Computed values

Crystal; Symmetry; System; Method; Atomic volume [A^3/atom]; expt.
Sr2TiNbO6; #123; (001) biaxial strain, ε = +1.5%; GGA-PBEsol; 12.7; -
3C-silicon carbide; #216; uniaxial strain ∥ [110]: +1%; vdW-DF-cx; 10.6; unstrained SiC (F-43m): volume = 10.35 Å³/atom (diffraction)
AuInSn3; #9; uniaxial strain ∥ [001]: -1%; PET-OMat-S (machine-learned potential); 26.1; -
In3GaP2As2; #8; -; r²SCAN; 25.6; -
NaY2Zn8In; #25; uniaxial strain ∥ [001]: +0.8%; CHGNet 0.3.0 (machine-learned potential); 19.5; -
BaAg2Se2; I4/mmm; -; WC; 24.4; -
tin ditelluride; #227; -; PET-OMAD-S (machine-learned potential); 30.0; -
wurtzite zinc selenide; -; -; revPBE+D3(BJ); 22.3; volume = 22.39 Å³/atom (diffraction)